Simulation summary

Ta2SiGe (Pmmm) | PET-MAD-S 1.6 (machine-learned potential) (remark: without LO-TO splitting) | highest zone-center phonon: 366 cm-1
ω-Ta (P6/mmm) | PET-MAD-S 1.6 (machine-learned potential) (remark: without LO-TO splitting) | highest zone-center phonon: 146 cm-1
tetragonal GeO2Zn (P4mm, No. 99) | rev-vdW-DF2 (remark: without LO-TO splitting) | highest zone-center phonon: 561 cm-1
Ba2OBr2 (Ibam) | MACE-MPA-0 (machine-learned potential) (remark: without LO-TO splitting) | highest zone-center phonon: 400 cm-1
hexagonal CP2Sc2Zn2 (P-6m2, No. 187) | PET-OMAD-S (machine-learned potential) (remark: without LO-TO splitting) | highest zone-center phonon: 719 cm-1
rhombohedral Ge3Si (R3m, No. 160), +2.4% biaxial strain in the (11-20) plane, other dimensions held | GGA-PBE (remark: without LO-TO splitting) | highest zone-center phonon: 363 cm-1
CuAg3Cl4 (P-43m) | optB88-vdW (remark: without LO-TO splitting) | highest zone-center phonon: 225 cm-1
rhombohedral Cd2GeO6Si (R-3, No. 148) | PET-OMat-S (machine-learned potential) (remark: without LO-TO splitting) | highest zone-center phonon: 737 cm-1
rocksalt CaS (Fm-3m, No. 225), -0.75% biaxial strain in the (001) plane | GGA-PBE (remark: without LO-TO splitting) | highest zone-center phonon: 228 cm-1 [experimental value: unstrained CaS (Fm-3m): highest zone-centre phonon = 232 cm⁻¹ (infrared spectroscopy)]
tetragonal BCTa4 (I422, No. 97) | PET-OMAD-S (machine-learned potential) (remark: without LO-TO splitting) | highest zone-center phonon: 574 cm-1
β-Mg2Si, on the lattice of Mg2Ge | GGA-PBE (remark: without LO-TO splitting) | highest zone-center phonon: 259 cm-1 [experimental value: unstrained Mg2Si (Fm-3m): highest zone-centre phonon = 266.9 cm⁻¹ (300 K, infrared-active TO mode)]
orthorhombic Ga4HfV (Pmmm, No. 47) | PET-OMat-S (machine-learned potential) (remark: without LO-TO splitting) | highest zone-center phonon: 250 cm-1
trigonal PtS2 (P-3m1, No. 164), +3% uniaxial strain along [1-100] | DFT-LDA (remark: without LO-TO splitting) | highest zone-center phonon: 336 cm-1 [experimental value: PtS2 (P-3m1): highest zone-centre phonon = 343 cm⁻¹ (film, Raman)]
trigonal MgO3Zn2 (P3m1, No. 156), -2% biaxial strain in the (0001) plane | CHGNet 0.3.0 (machine-learned potential) (remark: without LO-TO splitting) | highest zone-center phonon: 572 cm-1
BaCaOS (Cmcm) | MACE-MPA-0 (machine-learned potential) (remark: without LO-TO splitting) | highest zone-center phonon: 546 cm-1
cubic As2O7Sn2 (Fd-3m, No. 227) | MACE-MPA-0 (machine-learned potential) (remark: without LO-TO splitting) | highest zone-center phonon: 732 cm-1
Be4ReGa (F-43m) | MACE-MPA-0 (machine-learned potential) (remark: without LO-TO splitting) | highest zone-center phonon: 636 cm-1
rhombohedral F5LiNa4 (R-3m, No. 166) | SevenNet-l3i5 (machine-learned potential) (remark: without LO-TO splitting) | highest zone-center phonon: 481 cm-1
orthorhombic ReW (Cmmm, No. 65) | GGA-PBE (remark: without LO-TO splitting) | highest zone-center phonon: 199 cm-1
zincochromite (Cr2O4Zn), -2.4% biaxial strain in the (001) plane | rigid-ion Morse (force field) (remark: not the ground state; without LO-TO splitting) | highest zone-center phonon: 872 cm-1 [experimental value: unstrained Cr2O4Zn (cubic spinel, Fd-3m): highest zone-centre phonon = 688 cm⁻¹ (single crystal, 300 K, Raman scattering)]
cubic O3PbZr, at 8 GPa | PET-OMat-S (machine-learned potential) (remark: without LO-TO splitting) | highest zone-center phonon: 583 cm-1
Mg3ZnO4 (Pm-3m), +2.4% shear strain between [001] and [110] | GGA-PBE (remark: without LO-TO splitting) | highest zone-center phonon: 506 cm-1
trigonal Cd3MgO6Zn2 (P31m, No. 157) | GGA-PBEsol (remark: without LO-TO splitting) | highest zone-center phonon: 542 cm-1
ITl, 2D sheet, +3% biaxial strain in its plane | rev-vdW-DF2 (remark: without LO-TO splitting) | highest zone-center phonon: 91 cm-1